Experiment gives CaCl2 (Pnnm) a volume of 28.09 Å³/atom (diffraction).
Task: estimate the PBEsol result for orthorhombic CaCl2 in Pnnm, No. 58.
Answer: V/N 27.4 A^3/atom

Q: What does PBEsol give for V3AlO6 in Pm, No. 6?
A: The V/N is 9.9 A^3/atom.

Q: What does PBE give for Sn3Cu2Au in Cm, No. 8?
A: The V/N is 20.9 A^3/atom.

In experiments on SrTiO3 (Pm-3m) at ambient pressure, the volume is 11.85 Å³/atom (diffraction).
Q: What does rigid-ion Morse (force field) give for cubic SrTiO3 in Pm-3m (at 12 GPa)?
A: The V/N is 11.4 A^3/atom.